PBEsol predicts that iron platinum in R-3m, #166 has a mass per unit volume of 15.40 g/cm^3, an average nearest-neighbor distance of 2.659 Å, a unit cell dimension a of 2.690 Å, a c-axis length of 12.95 Å and an average distance from the Fe site to its 12 nearest neighbors of 2.675 Å. Experimentally, FePt (tetraferroplatinum, tetragonal, P4/mmm) has a density of 15.16 g/cm³.
PBE predicts that a 2D sheet of indium(I) iodide has a directionally averaged hole effective mass (harmonic mean) of 0.246 m_e.
PBE gives InGaAl2Se6 in Cm, #8 (-1.2% biaxial strain in the (001) plane) (remark: doubtful) a directionally averaged hole effective mass (harmonic mean) of 0.689 m_e.
MACE-MPA-0+D3(BJ) (machine-learned potential) gives K2MnS2 in Ibam, #72 (+0.8% uniaxial strain along [100]) a strain energy of 0.104 meV per atom and an axial stress under uniaxial loading (tensile positive) of 0.155 GPa.
PBE predicts that ordered Mg0.5Zn0.5O in P-4m2, #115 (+2.4% biaxial strain in the (100) plane, other dimensions held) has a strain energy of 11.42 meV per atom and a mean biaxial stress (tension positive) of 6.181 GPa.
MACE-MPA-0 (machine-learned potential) gives Ba2ZnSO6 in Fm-3m, #225 a cell volume per atom of 13 A^3/atom.
PBEsol predicts that Cd6ZnS7 in Cm, #8 (+1.12% shear strain between [100] and [010]) has an average nearest-neighbor distance of 2.467 Å, a distance from cadmium to the closest atom in its first coordination shell of 2.513 Å and a longest Cd bond length in the first coordination shell of 2.533 Å.
BLYP predicts that rock-salt ScN in Fm-3m (-3% biaxial strain in the (001) plane) (remark: without LO-TO splitting) has a highest optical phonon frequency at Γ of 349 cm-1. As measured, ScN (Fm-3m) has a highest zone-centre phonon of 340.7 cm⁻¹ (film, spectroscopic ellipsometry).
PBEsol predicts that MnFePdNi in Pmmm, #47 has a net spin moment of 1.9 μB per atom.
PBEsol predicts that Ge3Si in R3m (+2.4% biaxial strain in the (11-20) plane) has a cell volume per atom of 23 A^3/atom.
PET-MAD-S 1.6 (machine-learned potential) gives ordered Cd0.5Zn0.5S in P-4m2, #115 a cell volume per atom of 22 A^3/atom.
PBEsol gives Co3NiSi8 in Pmmm, #47 (+3% biaxial strain in the (001) plane) a unit cell dimension a of 3.874 Å, a b lattice parameter of 5.483 Å, a c-axis length of 7.336 Å, a mass per unit volume of 4.903 g/cm^3, an average nearest-neighbor distance of 2.307 Å and a distance from nickel to the closest atom in its first coordination shell of 2.347 Å.
LDA predicts that TiCoSi4 in Amm2, #38 (remark: doubtful: it includes the strain energy of another functional's geometry) has an enthalpy of formation of -0.4 eV atom⁻¹.
r²SCAN predicts that iron trigallide in P4_2/mnm, #136 (+2% biaxial strain in the (001) plane) has a calculated VBM–CBM gap of 0.5 eV.
LDA predicts that K3IBr2 in P-3m1 has a G_VRH of 9.24 GPa, a polycrystalline Young's modulus (Hill) of 23.75 GPa, a C11 of 30.52 GPa, a C12 of 9.93 GPa and a C13 of 15.06 GPa.
PBEsol predicts that LiC in Immm (-2.4% biaxial strain in the (001) plane) has a longest C bond length in the first coordination shell of 1.256 Å and an out-of-plane strain ε_⊥ for the (001) orientation of 0.928 %.
MACE-MPA-0 (machine-learned potential) predicts that ZrTiInN in P-6m2, #187 (-0.75% biaxial strain in the (0001) plane) has a strain energy of 1.307 meV per atom and a mean biaxial stress (tension positive) of -1.772 GPa.
PW91 predicts that CoAg2Al in P3m1, #156 (+1.5% uniaxial strain along [11-20]) has a net spin moment of 0.3 μB per atom.
PET-OMat-S (machine-learned potential) predicts that Si in C2/m (+0.8% biaxial strain in the (001) plane) (remark: without LO-TO splitting) has a highest optical phonon frequency at Γ of 519 cm-1. In experiments on unstrained Si (diamond, Fd-3m), the highest zone-centre phonon is 520.2 cm⁻¹ (single crystal, 298 K, Raman scattering).
r²SCAN predicts that ordered CoGe0.25Si0.75 in R3, #146 (-0.5% biaxial strain in the (0001) plane) has a strain energy of 0.747 meV per atom and a mean biaxial stress (tension positive) of -2.141 GPa.
PBEsol predicts that In3Ga2AlP6 in C222, #21 has a cell volume per atom of 23 A^3/atom.
LDA gives AlB2N2As in Cm, #8 a cell volume per atom of 14 A^3/atom.
MS2 predicts that ordered In0.5Al0.5P in P-4m2, #115 (+1% uniaxial strain along [110]) has a cell volume per atom of 23 A^3/atom.
HSE06@PBE predicts that GeSi2 in P-3m1, #164 (-1% biaxial strain in the (0001) plane) has a calculated lowest direct band-gap energy E_dir of 2.075 eV.
PBE predicts that BaCdSe2 in R-3m (at 6 GPa) has a cell volume per atom of 27 A^3/atom.
optB88-vdW gives In2GaAlO6 in Cm, #8 (+6.75% shear strain between [100] and [010]) an electron effective mass of 0.19 m_e.
PBEsol gives HfSnO2Te2 in Cmmm, #65 (at 16 GPa) a near-Fermi-level density of states (DOS, window half-width ≈ 0.2 eV) of 0.232 states/eV per atom.
PET-OMat-S (machine-learned potential) predicts that Nb4ZrN5 in R-3m, #166 (remark: without LO-TO splitting) has a highest optical phonon frequency at Γ of 509 cm-1.
PBEsol gives InGaAlSb3 in Imm2, #44 a cell volume per atom of 31 A^3/atom.
rSCAN gives gamma-triphosphorus pentanitride an electron effective mass of 0.85 m_e.
PBEsol predicts that AuCoSn2 in P3m1 (+0.5% biaxial strain in the (0001) plane) (remark: doubtful: the average over energy may be far from the value at the Fermi level itself, and can even change the other way) has a near-Fermi-level density of states (DOS, window half-width ≈ 0.4 eV) of 0.672 states/eV per atom.
PBE+D3(BJ) predicts that HfZrSnSe6 in P3m1, #156 has a unit cell dimension a of 3.763 Å, a c-axis length of 18.20 Å, a mass per unit volume of 6.416 g/cm^3, an average nearest-neighbor distance of 2.692 Å, a distance from hafnium to the closest atom in its first coordination shell of 2.676 Å and a longest Hf bond length in the first coordination shell of 2.677 Å.